compound; space group; case; functional; remark; result; observed
Ba4Ag3Ge20; Pm-3n; -; vdW-DF3-opt2; -; formation energy -0.30 eV atom⁻¹; -
half-Heusler YNiSb; -; -; vdW-DF-cx; -; formation energy -0.94 eV atom⁻¹; -
cochromite (cobalt(II) chromite); -; -; r2SCAN0; -; formation energy -2.47 eV atom⁻¹; formation enthalpy = -1432.2 kJ/mol, or -2.1205 eV/atom (spinel, 298 K)
A15 Ti3Ir; -; -; r2SCAN; -; cohesion energy 5.91 eV atom⁻¹; -
wulfenite (PbMoO4); I41/a; -; revPBE+D3; D3 may have made this false; "unit-cell parameter a 5.471 angstrom; unit cell dimension c 12.229 angstrom"; a = 5.435, c = 12.11 Å (wulfenite)
delta-cesium tin triiodide; -; using the r2SCAN-rVV10 relaxed structure; B3LYP; -; calculated electronic band gap 3.15 eV; -
KYbSiS4; P21; -; r2SCAN+rVV10, corrected for spin-orbit coupling; -; formation energy -1.53 eV atom⁻¹; -
Li2PbGeS4; I-42m; -; r2SCAN; -; atomic volume 21.0 A^3/atom; -
FeSi-type PdGa; -; -; OFR2; -; unit-cell parameter a 4.883 angstrom; a = 4.896 Å (cubic P2_13, single crystal, single-crystal X-ray diffraction)
pyrite-type RuS2; Pa-3; -; LDA; -; calculated electronic band gap 0.45 eV; band gap = 1.25 eV (pyrite, n-type)
monazite samarium orthophosphate; -; -; PBE+D3; -; atomic volume 11.9 A^3/atom; volume = 11.76 Å³/atom (diffraction)
P-phase NaNbO3; Pbcm; -; HSEsol; -; formation energy -2.65 eV atom⁻¹; formation enthalpy = -1287 kJ/mol (orthorhombic, 298 K)
Ba5Ta4O15; P-3m1; on the r2SCAN structure; PBEsol-1/2; -; calculated electronic band gap 4.64 eV; band gap = 3.98 eV (powder, UV-vis diffuse reflectance)
Cr5B3; I4/mcm; -; HSE06; -; atomic volume 10.1 A^3/atom; volume = 9.91 Å³/atom (diffraction)
chalcopyrite ZnGeAs2; I-42d; -; vdW-DF-cx; -; "v_L 4.72 km s⁻¹; transverse sound velocity 2.71 km s⁻¹; Debye characteristic temperature 315 K"; transverse speed of sound = 2.73 km/s, Debye temperature = 263 K (from elastic constants)
hcp cobalt metal; -; -; LAK; -; local spin moment on Co 2.07 μB; ordered moment = 1.71 μB (powder, for Co)